Computed values

We ran PBEsol on cubic nickel selenide (Fm-3m) and found that its volume is 14.7 Å³ per atom. As measured, NiSe (P63/mmc) has a volume of 15.51 Å³/atom (diffraction).

We ran HSE06@PBE on rhombohedral InGaAl2O6 (R3) (uniaxial strain ε = -2% along [0001]) and found that its calculated smallest direct gap is 5.197 eV.

When fct iron platinum (+1% biaxial strain parallel to (001)) is calculated with PET-OMat-S (machine-learned potential), the energy relative to the unstrained cell is 3.115 meV/atom and the mean in-plane stress, positive in tension is 3.623 GPa.

We ran LDA on W3MoSe8 (Pmm2) and found that its calculated smallest direct gap is 1.071 eV.